rVV10 run on UCu2Si2 (space group I4/mmm) finished: DOS near EF (about ±0.4 eV) = 1.089 states/eV per atom, spin polarization around the Fermi energy = 67.47 %, maximum spin magnetic moment on a single atom = 2.096 μ_B [observed: ordered moment = 2 μB (for U, neutron powder diffraction)]
GGA-PBEsol run on RaCd2As2 (space group P-3m1), Si substituting for As, 16.7% Si (remark: doubtful) finished: total magnetic moment per cell = 0.124 μ_B, maximum spin magnetic moment on a single atom = 0.018 μ_B
LDA run on CdHgZn2Se4 (space group P-42m), neutral Se vacancy, 32-atom cell, from the pure elements (remark: doubtful: it includes the strain energy of another functional's geometry) finished: defect formation energy = 2.92 eV
GGA-PBEsol run on Al2Ga2InN5(110) surface (space group I4mm), 8.6 Å slab finished: CBM depth below vacuum = 3.66 eV
GGA-PBEsol run on Ba2PN3(110) surface (space group Cmcm), 16.4 Å slab finished: surface energy per unit area = 0.84 J/m2
LDA run on CuAgSr, film with its surfaces parallel to the (11-20) planes, roughly 11 angstroms thick (remark: doubtful) finished: DOS near EF (about ±0.2 eV) = 0.403 states/eV per atom
HSE run on CuBa2LiP2 (space group P-6m2), Zn incorporated on the Li sublattice (ZnLi), substitution level 1/4 finished: calculated largest gap near EF = 0.391 eV
mBEEF run on ScNa3F6 (space group P2_1/c), Se incorporated on the F sublattice (SeF) (site 1 of 3), substitution level 1/24 finished: total magnetic moment per cell = 1 μ_B, maximum spin magnetic moment on a single atom = 0.540 μ_B
r²SCAN run on Sc3Cu3SiSe8 (space group P-4) finished: lattice parameter a = 5.764 Å, c-axis length = 11.13 Å, D_calc = 4.422 g cm⁻³, mean nearest-neighbour (NN) spacing = 2.417 Å, average distance d_avg from Sc to the 4 nearest atoms = 2.580 Å
HSE run on Al5P4Sb (space group I-4) finished: lattice parameter a = 8.857 Å, c-axis length = 5.610 Å
HSE run on CrCa2N3(100) surface (space group P-1), 14.1 Å slab finished: valence band maximum below the vacuum level = 3.11 eV
HSE run on Ga2Au2Sb (space group P6_3/mmc), neutral Au-on-Sb antisite (AuSb), supercell of 30 atoms finished: DOS near EF (about ±0.4 eV) = 0.303 states/eV per atom